6H-ZnS (P63mc), Si substituting for S (site 1 of 3), 1 in 24 by optPBE-vdW (remark: doubtful: the moment doesn't fit the electron count, so bands are partly filled on this k-mesh) → total magnetization of the cell 0.624 μB, highest spin moment of any atom 0.119 μB
InS (No. 166), atomically thin sheet, number of layers: 4 by HSE06+D3 → ionization potential 6.41 eV
FePt4Zn (P4/mmm) by GGA-PBEsol → cell volume per atom 14.1 Å^3/atom
NpIrSn (No. 189), Si replacing Sn (SiSn), 1 in every 9 substituted by SevenNet-0 (machine-learned potential) → ΔE$_{sub}$ -0.62 eV
C40 TaSi$_{2}$ (No. 181) by HSEsol → C33 530.4 GPa, C44 157.8 GPa, ν$_{H}$ 0.187, longitudinal sound velocity v$_{l}$ (polycrystalline) 6.817 km/s, transverse sound velocity v$_{t}$ of the polycrystalline aggregate 4.228 km/s, Debye temperature derived from elastic moduli 573.7 K; vs expt.: C33 476.7 GPa (resonant ultrasound spectroscopy), C44 143.7 GPa (resonant ultrasound spectroscopy), Poisson's ratio 0.19 (295 K, resonant ultrasound), Debye temperature 552 K (from elastic constants, resonant ultrasound)
Rb$_{2}$Hg$_{3}$Sn$_{2}$S$_{8}$ (No. 2) by HSE (remark: doubtful: it relaxed to a cell whose proportions differ from the given one's by over 8%) → computed band-gap energy 2.75 eV; vs expt.: Rb2Hg3Sn2S8 (monoclinic): band gap 2.4 eV
TiCoAl (Cmcm), neutral Ti vacancy, 36-atom cell by r2SCAN+rVV10 → DOS within ~0.4 eV of E$_{F}$ 0.740 states/eV per atom
TaFe$_{4}$In (No. 216) by r²SCAN → DOS within ~0.4 eV of E$_{F}$ 0.626 states/eV per atom, spin polarization near the Fermi level -5.71 %, highest spin moment of any atom 2.451 μB